Calculations on Ti2V3C4 (C2/m, no. 12) with r²SCAN yield a volume of 10.3 Å³/atom.
With r²SCAN, we obtain for rock salt vanadium(II) oxide (no spin) a volume of 9.0 Å³/atom. In experiments on VO (Fm-3m), the volume is 8.74 Å³/atom (diffraction).